DFT results

Co7Ru (Pmmm) by BLYP -> density of states within about 0.2 eV of the Fermi level 1.341 states/eV per atom, spin polarisation near the Fermi level -49.06 %, largest spin moment on one atom 1.721 μB
GaAlIn2Se4 (P1) by DFT-LDA -> theoretical smallest direct gap 0.765 eV
MgBeSi2As4 (I-4), -1% biaxial strain in the (001) plane by hybrid DFT (HSE06) -> theoretical band gap 1.81 eV
Pb2OF2 (P42/nmc) by DFT (PBEsol) -> density 8.202 g/cm³, mean distance to the nearest neighbour 2.352 Å, lattice constant a 8.155 Å, lattice constant c 5.704 Å, mean distance from the Pb site to its 6 nearest neighbours 2.480 Å; vs expt.: density 8.16 g/cm³ (single crystal, measured density), a = 8.155, c = 5.722 Å (diffraction)
Hg2Sr3P4 (C2/m), (010)-plane biaxial strain: +1% by DFT (r2SCAN) -> volume 25.2 Å³ per atom
In2Ba3O6 (I4/mmm), -1.5% axial strain in the [100] direction by PET-OMAD-S (machine-learned potential) -> energy relative to the unstrained cell 0.788 meV/atom, uniaxial stress, positive in tension -0.941 GPa
ZrTa2SiC4 (R3m) by optPBE-vdW -> volume 11.2 Å³ per atom
Ga2AgCuS3Te (Cm) by hybrid DFT (HSE06) (remark: doubtful: two programs disagree under PBEsol) -> lattice constant a 7.643 Å, mean distance from the Ga site to its 3 nearest neighbours 2.325 Å
Nb2PdSe6 (C2/m) by r²SCAN+D3(BJ) -> density of states within about 0.2 eV of the Fermi level 0.522 states/eV per atom
ZrTiPt2Pd4 (P4/mmm) by DFT (PBEsol) -> reflectance at 589 nm 62.14 %, refractive index at 589 nm 5.012, extinction coefficient at 589 nm 4.100, refractive index at 193 nm 1.015, extinction coefficient at 193 nm 1.927
PbLa2I2 (R-3m), (001) biaxial strain, ε∥ = +1%, ε⊥ = 0 by r²SCAN+D3(BJ) -> hole mass (harmonic mean over directions) 0.672 m_e, median energy of the optical transitions 2.105 eV, energy relative to the unstrained cell 1.626 meV/atom, mean in-plane stress, positive in tension 0.645 GPa
SiS2 (P63/mmc) by HSE06+D3(BJ) (remark: doubtful: it includes the strain energy of another functional's geometry) -> formation energy -0.30 eV per atom; vs expt.: SiS2 (Ibam): formation enthalpy -250 kJ/mol (298 K, thermochemical tables)
GaCoW4S8 (F-43m) by DFT (PBEsol) -> density of states within about 0.4 eV of the Fermi level 0.536 states/eV per atom
C3H5Br5NNb (Pna21) by r²SCAN+rVV10 -> formation energy -0.58 eV per atom
ZrGa2-type Al2Ti by DFT (r2SCAN) -> reflectance at 589 nm 56.11 %, refractive index at 589 nm 3.217, extinction coefficient at 589 nm 3.396, refractive index at 193 nm 1.488, extinction coefficient at 193 nm 3.113
Mo3V5 (P4/mmm) by PET-OMAD-S (machine-learned potential) -> formation energy -0.11 eV per atom
CoNiK2H6 (P-3m1) by MACE-MPA-0 (machine-learned potential) -> volume 12.6 Å³ per atom
GaAgSO (P1), 55% unlike-species pairs, P1 ordering by DFT (r2SCAN) (remark: doubtful: a label or description may not fit the structure that was computed) -> formation energy -0.97 eV per atom
FeRhAu (P4/nmm) by DFT (PBEsol) -> density of states within about 0.2 eV of the Fermi level 1.033 states/eV per atom, spin polarisation near the Fermi level -11.43 %, largest spin moment on one atom 2.744 μB, magnetocrystalline anisotropy (positive for an easy axis) 0.147 meV/atom, magnetocrystalline anisotropy per volume (positive for an easy axis) 1.668 MJ/m³, orbital moment of the most magnetic element 0.053 μB
Zn2PtGe (P63/mmc) by DFT (r2SCAN) -> density of states within about 0.2 eV of the Fermi level 0.168 states/eV per atom
Na2MnSnS4 (I-4), on the lattice of Na2MnSnSe4 by DFT (PBEsol) -> onset of strong absorption (10 per μm) 2.556 eV, reflectance at 589 nm 19.41 %, refractive index at 589 nm 2.538, extinction coefficient at 589 nm 0.281, refractive index at 193 nm 1.851, extinction coefficient at 193 nm 1.604
MoNb11 (Immm) by DFT (PBEsol) -> lowest optical phonon at the zone centre (negative if imaginary) 118.8 cm⁻¹
GaZnNi4Hf2 (P-3m1) by DFT (PBEsol) -> density of states within about 0.4 eV of the Fermi level 0.594 states/eV per atom
AgNiPd6 (P4/mmm), -0.5% axial strain in the [001] direction by DFT (PBEsol) -> mean transverse strain 0.211 %